Calculated properties

GGA-PBE predicts that HfO6Si2 [C2] (in the unit cell of TiSi2O6) has an average nearest-neighbor distance ⟨dNN⟩ of 1.662 angstrom and an average nearest-neighbor distance at the 4-coordinate Hf site of 1.939 angstrom. PET-OMAD-S (machine-learned potential) gives indium(II) selenide (InSe) [I4/mcm] (remark: without LO-TO splitting) an ω_max(Γ) of 230 cm-1. Experimentally, InSe (gamma (layered), R3m) has a highest zone-centre phonon of 227 cm⁻¹ (Raman). GGA-PBEsol predicts that Co3Nb2Ni [P63/mmc] has a volume of 12.3 Å3/atom. GGA-PBEsol gives C2TaV [P4/mmm] a lattice parameter a of 3.056 angstrom, a unit-cell edge length c of 4.303 angstrom, a ρ_calc of 10.57 g/cm³ and an average nearest-neighbor distance ⟨dNN⟩ of 2.152 angstrom. LDA gives zinc-blende SiGe [F-43m] a volume of 20.9 Å3/atom. GW (G₀W₀@PBE) predicts that GeSi5C6 [P31m] has a calculated bandgap of 3.17 eV. rev-vdW-DF2 gives AgIn2Zn [Fm-3m] (remark: without LO-TO splitting) an ω_max(Γ) of 86 cm-1. SevenNet-l3i5 (machine-learned potential) predicts that O6PbSrTi2 [P4mm] (2.5 GPa) has a volume of 12.4 Å3/atom. SevenNet-0 (machine-learned potential) gives HfNb3O8 [C222] (remark: doubtful: it relaxed to a cell whose proportions differ from the given one's by over 8%) a volume of 13.6 Å3/atom. HSEsol gives In2N5Sc2Y [R3m] a calculated lowest direct bandgap of 2.844 eV. GGA-PBEsol predicts that FePt3B4 [Pm] (on the lattice of FeNi3B4) has an average nearest-neighbor distance ⟨dNN⟩ of 1.900 angstrom and an average nearest-neighbor distance at the 7-coordinate Pt site of 2.170 angstrom. GGA-PBE predicts that B2 nickel titanium has a volume of 13.6 Å3/atom. In the lab, TiNi (P21/m) shows a volume of 13.73 Å³/atom (diffraction). GGA-PBE gives MoO9Re2 [Cmmm] (remark: doubtful) an average nearest-neighbor distance ⟨dNN⟩ of 1.896 angstrom. GGA-PBE predicts that normal spinel magnesium orthostannate [Fd-3m] has a static dielectric constant κ of 10.0. Experiment gives Mg2SnO4 (alloy, Fd-3m) a static permittivity of 7.6 (microwave cavity). GGA-PBEsol gives CaNaO2 [P4/mmm] a frequency of the highest optical mode at Γ in the computed cell of 427.5 cm-1. GGA-PBE gives cubic scandium(III) oxide [Ia-3] an enthalpy of formation of -3.56 eV atom⁻¹. In experiments on Sc2O3 (Ia-3), the formation enthalpy is -1906.7 kJ/mol (298 K).